Calculated properties

At the DFT-PBEsol level, MoAgPt (space group Cmmm) shows an energy of formation of 0.08 eV per atom. At the PET-OMat-S (machine-learned potential) level, Fe$_3$Zn (space group No. 166) shows an energy of formation of 0.09 eV per atom. According to rVV10, C$_8$H$_{20}$AsLiO$_4$ (space group No. 15) (under 12 GPa) (remark: doubtful: two programs disagree under rVV10) has a largest spin moment on one atom of 0.762 μB. At the DFT-PBEsol level, Na$_3$VTe$_4$ (space group No. 160) (under 4.5 GPa) shows a lattice constant a of 10.45 Å, a lattice constant c of 6.397 Å, a density of 5.195 g/cm³, a mean distance to the nearest neighbour of 2.699 Å, a shortest distance from V to its first shell of neighbours of 2.496 Å and a longest distance from V to its first shell of neighbours of 2.496 Å. At the DFT-r2SCAN level, Al$_2$SbBi (space group No. 166) shows a density of states within about 0.2 eV of the Fermi level of 0.475 states/eV per atom and a mean Fermi velocity of 8.564 10⁵ m/s. At the MACE-MPA-0 (machine-learned potential) level, In$_2$SnC (space group No. 194) shows an energy of formation of 0.66 eV per atom. At the DFT-HSE06 level, chalcopyrite CuGaS$_2$ shows a volume of 18.9 Å³ per atom. Experimentally, it has a volume of 18.75 Å³/atom (diffraction). According to PET-OMat-S (machine-learned potential), SmCsSe$_2$ (space group No. 166) (remark: without LO-TO splitting) has a top optical phonon of 159 cm⁻¹. At the DFT-HSE06 level, HfRu$_2$Cu (space group No. 123) (under 12 GPa) (remark: doubtful) shows a mean Fermi velocity of 7.189 10⁵ m/s. According to rVV10, Ti4Te3SeH4I4 (space group R3m) has a lowest optical phonon at the zone centre (negative if imaginary) of 79.53 cm⁻¹. According to PBEsol+DMFT, Ni$_3$Ga (space group No. 139) has a largest lasting moment of a d shell in the paramagnet of 0.210 μB, a largest instantaneous moment of a d shell of 1.018 μB and a mass enhancement of the quasiparticles of 1.681. At the DFT-HSE06 level, PdAgSn$_6$ (space group No. 148) shows a volume of 24.9 Å³ per atom. According to DFT (LDA), Sn$_4$H$_6$Cl$_{10}$Si$_4$ (space group No. 2) has a hole mass (harmonic mean over directions) of 1.996 m_e. At the AM05 level, CsVSe2 (space group C2/c) (no spin) (remark: doubtful: it includes the strain energy of another functional's geometry) shows an energy relative to the ferromagnetic start of 12.23 meV per V atom. At the DFT-r2SCAN level, Ba2Sr2Zn (space group I4/mmm) shows a lattice constant a of 4.187 Å, a lattice constant c of 27.82 Å, a density of 3.508 g/cm³, a mean distance to the nearest neighbour of 3.787 Å, a shortest distance from Zn to its first shell of neighbours of 3.521 Å and a longest distance from Zn to its first shell of neighbours of 3.521 Å. At the DFT-r2SCAN level, ordered Y$_2$S$_{0.5}$Se$_{2.5}$ (space group No. 12) shows a density of 4.593 g/cm³, a mean distance to the nearest neighbour of 2.784 Å, a lattice constant a of 17.77 Å, a lattice constant b of 4.071 Å, a lattice constant c of 8.143 Å and a β of the conventional cell of 106.1 °.